First-principles data

In the lab, BN (F-43m) shows a volume of 5.91 Å³/atom (diffraction). PET-OMAD-S (machine-learned potential) gives BN [F-43m] a volume of 6 Å³ per atom.
TPSS predicts that CaGe2Ru2 [I4/mmm] has a volume of 18 Å³ per atom.
GGA-PBEsol gives Al2RhTi [P-6m2] a volume of 15 Å³ per atom.
PET-MAD-S 1.6 (machine-learned potential) gives BAlP2 [R3m] a volume of 16 Å³ per atom.